First-principles data

(100) orthorhombic Ga5NAs4 surface (Imm2, orthorhombic), 3.8 Å thick by HISS => calculated minimum direct energy gap 2.933 eV
(100) tetragonal MgB2S4 surface (I4/m, tetragonal), 13.5 Å thick by HISS => calculated minimum direct energy gap 3.792 eV
(001) tetragonal ordered SrSe0.8Te0.2 surface (I4/m, tetragonal), 12.6 Å thick by HSEsol => calculated minimum direct energy gap 2.927 eV
monoclinic TaOI2 (C2/m, monoclinic), 2D sheet, layer number N = 1 by HISS => calculated minimum direct energy gap 2.449 eV
trigonal ordered GaTe0.5Se0.5 (P3m1, trigonal), 2D sheet, 2 layers thick by PBE0@PBE => calculated minimum direct energy gap 2.327 eV; vs measured: GaTe0.5Se0.5 (alloy, monoclinic, C2/m): band gap = 1.8 eV (nanostructure, photoluminescence)
hexagonal Li3As (lithium arsenide) (P63/mmc, hexagonal), (0001) surface, 11.7 Å thick by evGW0@r2SCAN => calculated minimum direct energy gap 2.598 eV
ScNbO4 (C2/c), (010) surface, 10.5 Å film by HISS (remark: doubtful: the cells may differ in a second way, such as a distortion that only some of them made, so their differences needn't come from the stated change) => calculated minimum direct energy gap 5.806 eV; vs measured: bulk ScNbO4 (monoclinic wolframite-type, P2/c): band gap = 4.8 eV (powder, UV-vis diffuse reflectance)
SrCaHgP2 (Cmc21), (010) surface, 8.3 Å film by sX-LDA => calculated minimum direct energy gap 0.728 eV
delafossite silver aluminate (R-3m, rhombohedral) by TASK => calculated minimum direct energy gap 3.932 eV
hexagonal SrZnSi (strontium zinc silicide) (P63/mmc, hexagonal), (11-20) surface, 8.5 Å thick by r²SCAN => calculated minimum direct energy gap 0.598 eV
monoclinic ZnWO4 (zinc tungstate) (P21/c, monoclinic), (010) surface, 11.7 Å thick by r²SCAN => calculated minimum direct energy gap 2.739 eV
monoclinic BaSnNb2O8 (barium tin niobium oxide) (C2/m, monoclinic) by HISS+SOC => calculated minimum direct energy gap 7.006 eV
trigonal BiSeBr (bismuth selenobromide) (P3m1, trigonal), 2D sheet, 4 layers thick by sX-LDA => calculated minimum direct energy gap 1.249 eV; vs measured: BiSeBr (Pnma): smallest direct gap = 1.54 eV (film, room-temperature photoluminescence peak)
(010) orthorhombic Ag2TlAsS4 surface (I222, orthorhombic), 13.6 Å thick by HSE => calculated minimum direct energy gap 2.443 eV
tetragonal BeHgS2 (beryllium mercury sulfide) (I-42d, tetragonal) by TASK => calculated minimum direct energy gap 2.535 eV
rhombohedral InBiTe2 (indium bismuth telluride) (R3m, rhombohedral), (11-20) surface, 6.6 Å thick by HISS => calculated minimum direct energy gap 0.849 eV
rhombohedral Na4HgP2 (sodium mercury phosphide) (R-3m, rhombohedral), (11-20) surface, 12.4 Å thick by optB88-vdW => calculated minimum direct energy gap 0.499 eV
rhombohedral Cs5CuSb2 (cesium copper antimonide) (R-3m, rhombohedral), (11-20) surface, 9.5 Å thick by HSE => calculated minimum direct energy gap 0.610 eV
tetragonal CaAl2Te4 (calcium aluminum telluride) (I422, tetragonal), (100) surface, 4.0 Å thick by sX-LDA => calculated minimum direct energy gap 2.443 eV
(110) orthorhombic LaInOSe2 surface (Aem2, orthorhombic), 5.3 Å thick by HISS => calculated minimum direct energy gap 3.261 eV
(110) tetragonal ordered Sr0.75Ca0.25S surface (P4/mmm, tetragonal), 5.9 Å thick by HSE => calculated minimum direct energy gap 3.766 eV
monoclinic Bi2Sb4SeTe8 (Cm, monoclinic), 2D sheet, 2 layers thick by HSE06+D3 => calculated minimum direct energy gap 0.846 eV
trigonal CsAgSnCl6 (cesium silver tin chloride) (P312, trigonal), (11-20) surface, 13.6 Å thick by DFT-LDA => calculated minimum direct energy gap 1.635 eV
(010) monoclinic Ga2AlBAs4 surface (Cm, monoclinic), 9.6 Å thick by r²SCAN => calculated minimum direct energy gap 1.135 eV
YAgSSe (P21), (100) surface, 12.5 Å film by optPBE-vdW => calculated minimum direct energy gap 1.541 eV
NaLiBe2As2 (P-3m1) by HSE => calculated minimum direct energy gap 2.529 eV
monoclinic Sb2S3 (antimony trisulfide) (P21/m, monoclinic), 2D sheet, 3 layers thick by HSE06+D3(BJ) => calculated minimum direct energy gap 1.540 eV, hole effective mass mh* harmonically averaged over directions 0.206 m₀; vs measured: bulk Sb2S3 (Pnma): smallest direct gap = 1.72 eV (single crystal, direct, optical absorption)
monoclinic YClBr2 (C2/m, monoclinic), 2D sheet, 2 layers thick by HSE06+D3(BJ) => calculated minimum direct energy gap 5.319 eV
(010) monoclinic Ga2AlB2As5 surface (Cm, monoclinic), 3.7 Å thick by HISS => calculated minimum direct energy gap 2.442 eV
(100) orthorhombic AlB2PAs2 surface (Imm2, orthorhombic), 8.8 Å thick by HSE => calculated minimum direct energy gap 1.515 eV
monoclinic Ca2SiO4 (dicalcium silicate) (C2/c, monoclinic), (001) surface, 8.9 Å thick by GGA-PBEsol => calculated minimum direct energy gap 4.050 eV
tetragonal Ba3Lu2O6 (barium lutetium oxide) (I4/mmm, tetragonal), (101) surface, 12.6 Å thick by HSE => calculated minimum direct energy gap 3.905 eV